Simulation summary

Crystal; Symmetry; Functional; Energy of formation [eV per atom]; experimental value
Pt2Al3; P-3m1; r²SCAN; -1.09; formation enthalpy -475 kJ/mol (quoted from the de Boer and Pretorius compilations)